First-principles data

Ni3Fe (R-3m) / DFT (PBEsol) / volume 10.5 Å^3/atom; vs experimental value: Ni3Fe (Pm-3m): volume 11.14 Å³/atom (diffraction)
ordered Sn$_{0.5}$GeSi$_{1.5}$N$_{4}$ (#6), +2.4% biaxial strain in the (001) plane, other dimensions held / DFT (PBEsol) / calculated E$_{g}$^dir 2.304 eV
Sc3AlN (Pm-3m), on the lattice of Sc3InN / DFT (PBEsol) / compression modulus 103 GPa
Co$_{3}$NiCu$_{4}$ (#5), +1% biaxial strain in the (100) plane, other dimensions held / DFT (PBEsol) / average nearest-neighbor distance 2.473 Å / shortest Ni–neighbor distance in the first coordination shell 2.460 Å / d$_{max}$ from Ni to its first coordination shell 2.530 Å
AlBP$_{2}$ (#187) / PBE+D3(BJ) / density of states within about 0.4 eV of the Fermi energy 0.310 states/eV per atom
ZnCdAl (#99), -1% uniaxial strain along [110] / DFT (PBEsol) / lattice parameter a 2.901 Å / unit-cell edge length c 6.413 Å / crystal density 6.302 g/cm3 / average nearest-neighbor distance 2.673 Å / shortest Zn–neighbor distance in the first coordination shell 2.690 Å / d$_{max}$ from Zn to its first coordination shell 2.901 Å
Y$_{2}$TiCoO$_{6}$ (#225) / DFT (PBEsol) / density of states within about 0.2 eV of the Fermi energy 0.250 states/eV per atom / spin polarization near the Fermi level 77.95 % / largest on-site spin moment 0.740 μ_B
Ba2CuO2Cl (R-3m), -2% biaxial strain in the (0001) plane / DFT (PBEsol) / volume 23.8 Å^3/atom; vs experimental value: unstrained Ba2CuO2Cl (R-3m): volume 24.99 Å³/atom (diffraction)